Simulation summary

formula	space group	case	theory	remark	result	experiment
Ag₂Cu₃InSn₂	#6	+1% biaxial strain in the (100) plane	r²SCAN	-	unit cell dimension a 5.309 Å; unit-cell parameter b 4.234 Å; c lattice constant 6.529 Å; ρ_calc 8.663 g/cm^3; mean nearest-neighbour distance 2.651 Å; shortest Cu–neighbor distance in the first coordination shell 2.507 Å	-
Sc₅In₂N₇	#139	+1.5% uniaxial strain along [001]	PET-OMat-S (machine-learned potential)	-	volume per atom 12.1 Å³/atom	-
GeSiO4	Cmmm	+2.4% uniaxial strain along [100], other dimensions held	GGA-PBEsol	-	lowest q = 0 optical phonon frequency ν_opt (minus sign if imaginary) 189.8 cm-1; average high-frequency dielectric constant 3.980	-
Ti₂SnO₆	#5	+2% biaxial strain in the (001) plane, other dimensions held	r²SCAN	-	strain energy Es 0.276 meV per atom; ⟨σ∥⟩ (tension positive) 0.488 GPa	-
Fe₃IrPt₃Ni₅	#47	-	revPBE	-	magnetization M 1.14 Bohr magnetons per atom	-
Sn5Si3C4	Pm	-	GGA-PBE	-	volume per atom 18.8 Å³/atom	-
VZn3	Pm-3m	-	PET-OMat-S (machine-learned potential)	without LO-TO splitting	ω_max(Γ) 250 cm-1	-
β-quartz SiO₂	-	-1% biaxial strain in the (10-10) plane	GGA-PBE	-	calculated lowest direct bandgap 5.856 eV	unstrained SiO2 (P42/mnm): optical gap 8.75 eV (single crystal, 290 K, optical absorption threshold)
MgCu₃O₄	#8	-	GGA-PBE	-	Cu-site bond length averaged over the 4 nearest neighbours 1.975 Å	-
Cu₂TlSe₂	#139	+2.4% biaxial strain in the (100) plane	GGA-PBE	-	electronic density of states near the Fermi level (within about 0.2 eV) 0.484 states/eV per atom; strain energy Es 4.528 meV per atom; ⟨σ∥⟩ (tension positive) 1.437 GPa	-
rock-salt SrO	Fm-3m	-	GGA-PBEsol	-	volume per atom 16.8 Å³/atom	volume 17.01 Å³/atom (diffraction)
In2Ga3AlN6	Cm	-	GGA-PBEsol	-	average electron effective mass 0.13 m_e	-
MgSn2O3	Cmc21	on the lattice of MgZn2O3	GGA-PBEsol	-	electronic density of states near the Fermi level (within about 0.4 eV) 0.242 states/eV per atom	-
ScTaGeO	#187	-	MACE-MPA-0 (machine-learned potential)	-	volume per atom 14.4 Å³/atom	-
In2SeS	-	sheet	HSEsol	-	calculated lowest direct bandgap 2.378 eV	-
Hg₂ZnTe₃	#44	-0.75% uniaxial strain along [100]	GGA-PBE	-	volume per atom 34.1 Å³/atom	-